Calculated properties

Within CHGNet 0.3.0 (machine-learned potential), AgCO3 (R-3c) (+1% biaxial strain in the (0001) plane) is found to have a volume of 12.1 Å³/atom.

Within r2SCAN+D3(BJ), LuSbO4 (I41/a, #88) is found to have a volume of 12.0 Å³/atom.

Within MACE-MPA-0 (machine-learned potential), Ir4Cu (I4/m, #87) is found to have a volume of 13.9 Å³/atom.

Zr3TiSe8 (Cmmm, #65) was studied in PET-OMat-S (machine-learned potential), where its volume equals 26.0 Å³/atom.

Within PBEsol, CoPtNi4 (Pm, #6) is found to have a volume of 11.3 Å³/atom.

Measurements on C8H16N2O8S2 (P-1) at ambient pressure find a volume of 9.32 Å³/atom (295 K, diffraction). Within rVV10, C8H16N2O8S2 (P-1, #2) (at 1.5 GPa) is found to have a volume of 8.6 Å³/atom.

Within PBEsol, TaCo6Cu (P4/mmm, #123) (+1% uniaxial strain along [001]) is found to have a volume of 11.3 Å³/atom.

HfFe5 (F-43m, #216) (+1% biaxial strain in the (001) plane) was studied in LDA, where its volume equals 12.1 Å³/atom.

Within PBEsol, Pu2C3-type diyttrium tricarbide (at 8 GPa) is found to have a volume of 12.8 Å³/atom.

Hf3Ta2WN6 (P3m1, #156) was studied in SOGGA, where its volume equals 10.7 Å³/atom.

Lu3AlTe6 (R-3, #148) was studied in PBEsol, where its volume equals 29.8 Å³/atom.

AuCu2Li (I-4m2, #119) (+2.4% biaxial strain in the (110) plane) was studied in PET-OMAD-S (machine-learned potential), where its volume equals 13.3 Å³/atom.

When unstrained Li2BaSiO4 (P63cm) is measured, the volume is 12.55 Å³/atom (298 K, diffraction). Within PET-OMat-S (machine-learned potential), Li2BaSiO4 (I-42m) (-1% biaxial strain in the (100) plane) is found to have a volume of 12.6 Å³/atom.

Within PBEsol, ZnHg4S2Se3 (Imm2, #44) is found to have a volume of 26.2 Å³/atom.

In the lab, La4Ti3O12 (R-3) shows a volume of 12.33 Å³/atom (diffraction). La4Ti3O12 (R-3, #148) was studied in HSE06, where its volume equals 12.2 Å³/atom.

MgAu2SiS4 (I-42m, #121) was studied in PBEsol+U, where its volume equals 20.8 Å³/atom.